Calculated properties

We ran GFN1-xTB (tight binding) on trigonal Nb2S3Se [P3m1, No. 156] (remark: without LO-TO splitting) and found that its ω_max(Γ) is 342 cm-1. We ran PET-OMat-S (machine-learned potential) on tetragonal Sc2Li2Sn [P4/mbm, No. 127] (remark: without LO-TO splitting) and found that its ω_max(Γ) is 465 cm-1. When tetragonal zirconium titanate (ZrTiO4) [I-4m2, No. 119] is calculated with GGA-PBE (remark: without LO-TO splitting), the ω_max(Γ) is 635 cm-1. In the lab, ZrTiO4 (zirconium titanate, Zr/Ti disordered, Pbcn) shows a highest zone-centre phonon of 790 cm⁻¹ (powder, Raman spectroscopy). We ran PET-MAD-S 1.6 (machine-learned potential) on CdZn2Te3 [I-4m2] (+1.5% shear strain between [001] and [110]) (remark: without LO-TO splitting) and found that its ω_max(Γ) is 184 cm-1. We ran GGA-PBE on a sheet of WSSe (in-plane strain: +1.6%, biaxial) (remark: without LO-TO splitting) and found that its ω_max(Γ) is 401 cm-1. We ran SevenNet-0 (machine-learned potential) on orthorhombic AgLiTa2O6 [Cmmm, No. 65] (remark: without LO-TO splitting) and found that its ω_max(Γ) is 871 cm-1. When trigonal Al2PAs [P3m1, No. 156] (+3% equibiaxial strain in (0001)) is calculated with PBE+D3(BJ) (remark: without LO-TO splitting), the ω_max(Γ) is 410 cm-1. When cubic TaFe2 [Fd-3m, No. 227] is calculated with GGA-PBEsol (remark: without LO-TO splitting), the ω_max(Γ) is 373 cm-1. We ran MACE-MPA-0+D3(BJ) (machine-learned potential) on tetragonal LiAuIn2Se4 [I-4, No. 82] (remark: without LO-TO splitting) and found that its ω_max(Γ) is 365 cm-1. We ran GGA-PBEsol on trigonal MgCd2ZnO4 [P3m1, No. 156] (remark: without LO-TO splitting) and found that its ω_max(Γ) is 575 cm-1. We ran GGA-PBE on NaCuI2 [P4/mmm] (remark: without LO-TO splitting) and found that its ω_max(Γ) is 176 cm-1. When B2 ZrRu [Pm-3m, No. 221] (P = 20 GPa) is calculated with revPBE (remark: without LO-TO splitting), the ω_max(Γ) is 219 cm-1. When rhombohedral CdZnS2 [R3m, No. 160] is calculated with PET-MAD-S 1.6+D3(BJ) (machine-learned potential) (remark: without LO-TO splitting), the ω_max(Γ) is 347 cm-1. We ran SevenNet-l3i5 (machine-learned potential) on OsFeSb3As [Pm] (remark: without LO-TO splitting) and found that its ω_max(Γ) is 270 cm-1. When orthorhombic ZnB4Ge [Pmmm, No. 47] is calculated with SevenNet-0 (machine-learned potential) (remark: doubtful: it relaxed to a cell whose proportions differ from the given one's by over 8%; without LO-TO splitting), the ω_max(Γ) is 1011 cm-1. We ran PET-OMat-S (machine-learned potential) on monoclinic Ag2HfWO6 [C2, No. 5] (remark: without LO-TO splitting) and found that its ω_max(Γ) is 758 cm-1. We ran Stillinger-Weber (force field) on monoclinic Zn4SSe2Te [Pm, No. 6] (remark: without LO-TO splitting) and found that its ω_max(Γ) is 426 cm-1. We ran PET-OMat-S (machine-learned potential) on cubic Ba2TiSnO6 [Fm-3m, No. 225] (-2.4% equibiaxial strain in (001)) (remark: without LO-TO splitting) and found that its ω_max(Γ) is 758 cm-1. When CdI2-type platinum(IV) oxide (under biaxial strain of +3.6% in the (0001) plane, other dimensions fixed) is calculated with PBE+D3(BJ) (remark: without LO-TO splitting), the ω_max(Γ) is 518 cm-1. As measured, unstrained PtO2 (α, P-3m1) has a highest zone-centre phonon of 560 cm⁻¹ (Eg, highest of Raman-active modes only, Raman scattering). We ran GGA-PBE on orthorhombic WMoO6 [Amm2, No. 38] (P = 1.5 GPa) (remark: without LO-TO splitting) and found that its ω_max(Γ) is 954 cm-1. When cubic Sn2TiBiO6 [Fm-3m, No. 225] is calculated with SevenNet-0 (machine-learned potential) (remark: without LO-TO splitting), the ω_max(Γ) is 708 cm-1. When 3R-silver aluminum oxide is calculated with LDA (remark: without LO-TO splitting), the ω_max(Γ) is 718 cm-1. In the lab, it shows a highest zone-centre phonon of 711 cm⁻¹ (3-layer polytype, powder, Raman). We ran PET-OMat-S (machine-learned potential) on cubic Sr3PCl3 [Pm-3m, No. 221] (remark: without LO-TO splitting) and found that its ω_max(Γ) is 216 cm-1. We ran LAK on zinc-blende gallium(III) nitride [F-43m, No. 216] (P = 1.5 GPa) (remark: without LO-TO splitting) and found that its ω_max(Γ) is 556 cm-1. Experiment gives GaN (F-43m) at ambient pressure a highest zone-centre phonon of 552 cm⁻¹. We ran r²SCAN on cubic HfNi2 [Fd-3m, No. 227] (using the HfZn2 cell parameters) (remark: without LO-TO splitting) and found that its ω_max(Γ) is 235 cm-1. When YInN2 [P4/nmm] (+1.5% biaxial strain in the (001) plane) is calculated with GGA-PBE (remark: without LO-TO splitting), the ω_max(Γ) is 601 cm-1. When orthorhombic HfSnO4 [Cmmm, No. 65] ([001] axis strained uniaxially by +0.5%) is calculated with GGA-PBE (remark: without LO-TO splitting), the ω_max(Γ) is 737 cm-1. When zinc-blende aluminium arsenide [F-43m, No. 216] ([111] axis strained uniaxially by +0.75%) is calculated with GFN1-xTB (tight binding) (remark: without LO-TO splitting), the ω_max(Γ) is 336 cm-1. Experimentally, unstrained AlAs (zinc blende, F-43m) has a highest zone-centre phonon of 363 cm⁻¹ (Raman). When rock-salt zirconium mononitride [Fm-3m, No. 225] is calculated with GGA-PBEsol (remark: without LO-TO splitting), the ω_max(Γ) is 501 cm-1. We ran LDA on In2S3 [R-3m] (remark: without LO-TO splitting) and found that its ω_max(Γ) is 291 cm-1. In experiments on In2S3 (beta, I41/amd), the highest zone-centre phonon is 368 cm⁻¹ (300 K, Raman). We ran GGA-PBEsol on Cs2GeI6 [Fm-3m] (-1.2% uniaxial strain along [110]) (remark: without LO-TO splitting) and found that its ω_max(Γ) is 166 cm-1. We ran GGA-PBE on cubic lanthanum hexaboride (LaB6) [Pm-3m, No. 221] (using the CaB6 cell parameters) (remark: without LO-TO splitting) and found that its ω_max(Γ) is 1265 cm-1. As measured, unstrained LaB6 (Pm-3m) has a highest zone-centre phonon of 1258 cm⁻¹ (single crystal, A1g mode, highest of the Raman-active modes, Raman scattering).